{"compound": "Ag₃La₄Pd", "space_group": "Pmm2", "system": "(001) plane strained biaxially by -0.75%", "method": "DFT (r2SCAN)", "density of states within about 0.2 eV of the Fermi level [states/eV per atom]": 0.883, "energy relative to the unstrained cell [meV/atom]": 0.400, "mean in-plane stress, positive in tension [GPa]": -0.273}
{"compound": "NbTi₅", "space_group": "P6/mmm", "method": "MS0", "volume [Å³ per atom]": 17.2}
{"compound": "C₅Cl₃MnO₅Sn", "space_group": "P2₁/c", "system": "(001) plane strained biaxially by -1%", "method": "r2SCAN+rVV10", "volume [Å³ per atom]": 18.6, "expt.": "unstrained C5Cl3MnO5Sn (P21/c): volume = 20.69 Å³/atom (diffraction)"}
{"compound": "Al₃CoNi₂", "space_group": "P3m1", "method": "DFT (r2SCAN)", "net moment [μB per atom]": 0.30}
{"compound": "BaLuCuS2Te", "space_group": "Cmcm", "method": "SCAN0", "theoretical smallest direct gap [eV]": 2.117}
{"compound": "C₅H₅NO₃S", "space_group": "P2₁/c", "system": "at a pressure of 4 GPa", "method": "r2SCAN+rVV10", "volume [Å³ per atom]": 8.3, "expt.": "C5H5NO3S (P21/c) at ambient pressure: volume = 10.26 Å³/atom (298 K, diffraction)"}
{"compound": "Os4Rh5", "space_group": "I4/mmm", "method": "hybrid DFT (HSE06)", "density of states within about 0.2 eV of the Fermi level [states/eV per atom]": 0.608}
{"compound": "Pt₂ScSn", "space_group": "Cmcm", "method": "MACE-MPA-0 (machine-learned potential)", "lowest optical phonon at the zone centre (negative if imaginary) [cm⁻¹]": 62.22}
{"compound": "Ca₂CN₂H₂", "space_group": "P3̄m1", "method": "PET-OMat-S (machine-learned potential)", "elastic constant C44 [GPa]": 17.20, "Poisson's ratio (Hill average)": 0.297, "longitudinal speed of sound in a polycrystal [km/s]": 6.802, "transverse speed of sound in a polycrystal [km/s]": 3.657, "elastic Debye temperature [K]": 502.6}
{"compound": "Bi₅S₄SbTe₅", "space_group": "P3m1", "method": "rev-vdW-DF2", "energy of formation [eV per atom]": -0.29}
{"compound": "HfO₆Sr₂Ti", "space_group": "P4/mmm", "system": "at a pressure of 10 GPa", "method": "B1WC", "onset of strong absorption (10 per μm) [eV]": 4.618, "reflectance at 589 nm [%]": 13.02, "refractive index at 589 nm": 2.129, "extinction coefficient at 589 nm": 0.000, "refractive index at 193 nm": 1.920, "extinction coefficient at 193 nm": 0.653}
{"compound": "BaAg2GeSe4", "space_group": "I-42m", "method": "M06-SX", "theoretical smallest direct gap [eV]": 1.647, "expt.": "BaAg2GeSe4 (orthorhombic, I222): band gap = 1.57 eV"}
{"compound": "Ba₂CaO₆Os", "space_group": "I4/m", "method": "DFT-PBEsol", "remark": "not the ground state; doubtful: the cell's symmetry or starting geometry may have kept it from a lower structure", "volume [Å³ per atom]": 14.3, "expt.": "Ba2CaO6Os (Fm-3m): volume = 14.60 Å³/atom (diffraction)"}
{"compound": "N₃Nb₂V", "space_group": "Cm", "system": "-1.2% strain applied along the [100] axis", "method": "DFT-PBEsol", "volume [Å³ per atom]": 9.7}
{"compound": "Fe₂Ge₂Mg₂N", "space_group": "C2/m", "method": "DFT-PBEsol", "density [g/cm³]": 5.387, "mean distance to the nearest neighbour [Å]": 2.077, "lattice constant a [Å]": 10.38, "lattice constant b [Å]": 3.753, "lattice constant c [Å]": 6.437, "β of the conventional cell [°]": 128.2}
{"compound": "AgBiCu", "space_group": "I4/mmm", "method": "PET-MAD-S 1.6 (machine-learned potential)", "lowest optical phonon at the zone centre (negative if imaginary) [cm⁻¹]": 43.23}
{"compound": "F₃La", "space_group": "P6₃/m", "method": "DFT-PBEsol", "volume [Å³ per atom]": 16.2, "expt.": "F3La (P-3c1): volume = 13.74 Å³/atom (diffraction)"}
{"compound": "AgI₆In₂Y", "space_group": "R3", "system": "in the unit cell of KYIn₂I₆", "method": "DFT (r2SCAN)", "hole mass (harmonic mean over directions) [m_e]": 1.488}
{"compound": "Sr2Rh4NiSn3", "space_group": "P-4m2", "method": "MACE-MPA-0 (machine-learned potential)", "volume [Å³ per atom]": 21.5}
{"compound": "KYIn2Cl6", "space_group": "R3", "system": "+4.5% shear strain between [1-100] and [0001]", "method": "DFT-PBEsol", "remark": "doubtful: two programs disagree under PBEsol", "mean electron mass [electron masses]": 1.59}
{"compound": "GeO₆Si₂", "space_group": "C222", "method": "DFT-PBEsol", "volume [Å³ per atom]": 14.7}
{"compound": "As₂BeC", "space_group": "I4̄2d", "method": "PET-OMat-S (machine-learned potential)", "volume [Å³ per atom]": 15.7}
{"compound": "Au₂BiIn", "space_group": "P4/mmm", "system": "-2.25% strain applied along the [100] axis", "method": "DFT (r2SCAN)", "lattice constant c [Å]": 5.811, "density [g/cm³]": 12.19, "mean distance to the nearest neighbour [Å]": 2.901, "shortest distance from Au to its first shell of neighbours [Å]": 2.901, "longest distance from Au to its first shell of neighbours [Å]": 2.905, "mean transverse strain [%]": 1.119}
{"compound": "H₂O₆P₂Zr", "space_group": "P3̄m1", "system": "(0001) plane strained biaxially by +0.8%", "method": "r2SCANh", "theoretical band gap [eV]": 5.78}